First-principles data

formula	space group	system	theory	remark	result	experiment
In4GaN5	I4/m	-0.8% uniaxial strain along [100]	DFT-LDA	-	calculated VBM–CBM gap 0.23 eV	Ga0.2In0.8N (alloy, P63mc): band gap = 0.98 eV (film, 10 K, photoluminescence)
potassium manganese chloride (K3MnCl5)	I4/mcm, no. 140	spins alternating (101) planes	r2SCAN meta-GGA	-	net magnetization 0.00 μB per atom	-
CaIrPb2	Cmcm	-2% biaxial strain in the (001) plane	vdW-DF-cx	-	calculated VBM–CBM gap 0.00 eV	-
Mn-Ga-Al compound MnGa2Al6	P-62m, no. 189	P-62m order with 67% unlike pairs	DFT (PBEsol)	not the ground state; doubtful	calculated VBM–CBM gap 0.00 eV	-
niobium manganese arsenide (NbMnAs)	P-62m, no. 189	-	DFT-LDA	not the ground state; doubtful: it relaxed to a cell whose proportions differ from the given one's by over 8%	formation enthalpy -0.49 eV/atom	-
Li4HF3	Pm-3m, no. 221	+0.75% uniaxial strain along [111]	r2SCAN meta-GGA	-	total energy per atom referenced to zero strain 0.101 meV atom⁻¹; longitudinal stress in uniaxial tension (+) or compression (−) 1.276 GPa	-
molybdenum tungsten boride (MoWB)	P4/mbm, no. 127	-	HSE06 hybrid DFT	-	volume 12.1 Å3/atom	-
In3BP3As	P3m1, no. 156	-	DFT (PBEsol)	-	calculated VBM–CBM gap 0.00 eV	-
CdZnGe2As4	I-4	-0.8% uniaxial strain along [001]	HSE06 hybrid DFT	-	calculated VBM–CBM gap 0.71 eV	-
In3Al2N2As3	R3m	-	MACE-MPA-0 (machine-learned potential)	-	frequency of the lowest Γ-point optical mode (negative values denote imaginary frequencies) 33.92 cm⁻¹	-
VCrPt6	P4/mmm	-	DFT-LDA	doubtful	E_MCA (positive: easy axis, negative: easy plane) -0.015 meV atom⁻¹	-
Ta-Nb-Pd compound TaNbPd4	Cmmm, no. 65	-	DFT (PBEsol)	-	electronic density of states near the Fermi level (within about 0.2 eV) 0.615 states/eV per atom	-
Co-Rh-Ni-Al compound CoRhNi4Al8	P2/m, no. 10	-	r2SCAN meta-GGA	-	lattice parameter a 6.914 angstrom; lattice constant b 4.037 angstrom; unit-cell parameter c 7.001 angstrom; ρ_calc 5.530 g/cm³; average nearest-neighbour interatomic distance 2.423 angstrom; interaxial angle β in the conventional cell 109.7 °	-
dhcp Al	P63/mmc	-	r2SCAN meta-GGA	-	volume 15.9 Å3/atom	Al (Fm-3m): volume = 16.41 Å³/atom (diffraction)
MgCdPb2O4	Pmm2	-	HSE06+D3	doubtful: it relaxed to a cell whose proportions differ from the given one's by over 8%	calculated Eg (direct) 2.375 eV; median of the optical transition energies 6.604 eV	-
Ti-Au-Zn compound Ti4AuZn3	P4/mmm, no. 123	-	DFT (PBEsol)	-	electronic density of states near the Fermi level (within about 0.2 eV) 1.165 states/eV per atom	-
spinel CoFe2O4	Fd-3m	at 3 GPa	DFT (PBEsol)	doubtful: two programs disagree under PBEsol	electronic density of states near the Fermi level (within about 0.4 eV) 0.794 states/eV per atom; DOS spin polarization near EF -92.55 %	-
UCuSn	P63/mmc	+2% biaxial strain in the (0001) plane	AM05	-	electronic density of states near the Fermi level (within about 0.2 eV) 1.397 states/eV per atom; DOS spin polarization near EF 38.04 %; largest local magnetic moment (spin contribution) 2.374 μB	-
BaHfV2O8	P-3m1	-	DFT (PBEsol)	-	effective mass of electrons 1.13 m_0	-
LaZrC2	R-3m	on the lattice of LaZrN2	r2SCAN meta-GGA	-	electronic density of states near the Fermi level (within about 0.2 eV) 0.690 states/eV per atom; average band velocity magnitude at EF 3.959 10⁵ m/s	-
CIN	P4/nmm	-	DFT-LDA	-	volume 25.4 Å3/atom	-
GeSi13	Cm, no. 8	+1.6% uniaxial strain along [010]	DFT (PBEsol)	-	mh* (harmonic average over directions) 0.217 m_0; total energy per atom referenced to zero strain 2.446 meV atom⁻¹; longitudinal stress in uniaxial tension (+) or compression (−) 2.408 GPa	-
LiYbCd	P-6m2	-	MACE-MPA-0 (machine-learned potential)	-	Hill shear modulus 12.84 GPa; Hill-averaged Young's modulus 32.49 GPa; elastic constant C11 42.19 GPa; elastic constant C12 16.93 GPa; elastic constant C13 14.22 GPa; elastic constant C33 33.93 GPa	-
HgPbS2	P-4m2	-	r2SCAN+rVV10	-	effective mass of electrons 0.27 m_0	-
AlVSe4	P2/m	-	v2-sregTM	-	calculated VBM–CBM gap 0.00 eV	-
Sc-Ag-Zn compound Sc3AgZn2	P-3m1, no. 164	-	DFT (PBEsol)	-	volume 18.5 Å3/atom	-
vanadium hafnium sulfide (VHfS4)	I-4, no. 82	spins alternating (101) planes	DFT (PBEsol)	-	net magnetization 0.00 μB per atom	-
Cs4CdIn2Cl12	R-3m	on the lattice of Cs4CdBi2Cl12	MS0	doubtful	mh* (harmonic average over directions) 2.400 m_0	-
Zn7PbSe7Te	P3m1	-	OFR2	doubtful: it includes the strain energy of another functional's geometry	formation enthalpy -0.63 eV/atom	-
gallium aluminum arsenide (Ga3Al5As8)	Cm, no. 8	+0.75% uniaxial strain along [001]	HSE06@PBE	-	calculated VBM–CBM gap 1.77 eV	-
Fe2RhCo2NiGa2	P-4m2	-	HISS	-	calculated VBM–CBM gap 0.00 eV	-
NpSO5	-	2D sheet	SOGGA	-	formation enthalpy -2.02 eV/atom	-